Calculated properties

| Formula | Symmetry | System | Method | Theoretical E_gap [eV] | experimental value |
|---|---|---|---|---|---|
| Sb₂Se₃ | - | nanosheet | HSE06@PBE | 1.0 | - |
| MgGeO₂ | Cmc2₁, No. 36 | - | HSE06@PBE | 2.7 | - |
| ZrAu4 | Pnma | - | GGA-PBE | 0.0 | - |
| ordered Mg₀.₅Zn₀.₅O | P3m1, No. 156 | under biaxial strain of +0.5% in the (0001) plane | HSE06@PBE | 3.6 | Mg0.5Zn0.5O (alloy, P63mc): band gap = 4.5 eV (film) |